DFT results

- monoclinic CdGeNSr2 (No. 11): r²SCAN formation energy -0.55 eV/atom
- orthorhombic Al2Ga3Hf3 (No. 47): DFT-LDA formation energy -0.47 eV/atom
- tetragonal CuFeGa2Ir2Ti2 (No. 115), under biaxial strain of -1.5% in the (001) plane: AM05 net magnetic moment 0.00 μB/atom
- tetragonal Cu2O4P2Te2Y (No. 139): r2SCAN+D3(BJ) volume 15.5 Å³/atom
- rhombohedral O8Pd4Sr (No. 166): MACE-MPA-0 (machine-learned potential) (remark: without LO-TO splitting) highest zone-center phonon frequency 494 cm-1
- orthorhombic IrMnRhV (No. 47), under biaxial strain of +4.5% in the (001) plane: GGA-PBEsol (remark: doubtful) volume 13.5 Å³/atom
- Co3Ir4 (I4/mmm): r²SCAN net magnetic moment 0.83 μB/atom
- triclinic Cu2SSe3SiZn (No. 1): HSE volume 20.7 Å³/atom
- orthorhombic OSn (No. 31), -1.5% equibiaxial strain in (100), other strain components zero: rev-vdW-DF2 theoretical smallest direct gap 1.970 eV; vs expt.: unstrained OSn (P4/nmm): smallest direct gap 2.27 eV
- LiAuF2 (R-3m): HSE theoretical band gap 2.34 eV
- Ga5N3PAs (Imm2): MVS theoretical smallest direct gap 0.420 eV
- CoCu3Ni3 (Imm2): PET-OMat-S (machine-learned potential) (remark: without LO-TO splitting) highest zone-center phonon frequency 272 cm-1
- Pt2Al3 (P-3m1), -2.4% uniaxial strain along [0001]: SCAN density of states within about 0.2 eV of the Fermi level 0.176 states/eV per atom
- Ti2ZrTaW4Si4 (Amm2): GGA-PBEsol elastic Debye temperature 439.6 K
- antipolar orthorhombic O2Zr: r²SCAN hole mass (harmonic mean over directions) 1.945 m_e
- CdPo (F-43m): GGA-PBEsol formation energy -0.18 eV/atom
- tetragonal Ag7Cu (No. 123), under biaxial strain of -2% in the (110) plane: EAM (force field) energy relative to the unstrained cell 4.094 meV/atom, mean in-plane stress, positive in tension -2.103 GPa
- monoclinic C2H16Ga9N (No. 4): rVV10 bulk modulus 10 GPa
- HgTa2O6 (P42/mnm): BEEF-vdW (remark: without LO-TO splitting) highest zone-center phonon frequency 861 cm-1
- tetragonal CaPb4S5 (No. 87): HSE lattice constant a 9.361 Å, lattice constant c 5.936 Å, density 6.570 g/cm³, mean distance to the nearest neighbour 2.884 Å
- CuV4AlTe8 (P-42m): PET-OMat-S (machine-learned potential) lowest optical phonon at the zone centre (negative if imaginary) 24.51 cm⁻¹
- RhGa (P213), +2% biaxial strain in the (001) plane: optPBE-vdW volume 14.9 Å³/atom; vs expt.: unstrained RhGa (Pm-3m): volume 13.55 Å³/atom (diffraction)
- tetragonal BaCaMnO4 (No. 107), +1% [001] uniaxial strain: HSE net magnetic moment 0.00 μB/atom
- fluorite-type O2Si (No. 225): r²SCAN energy relative to the Pa-3 structure 810.8 meV/atom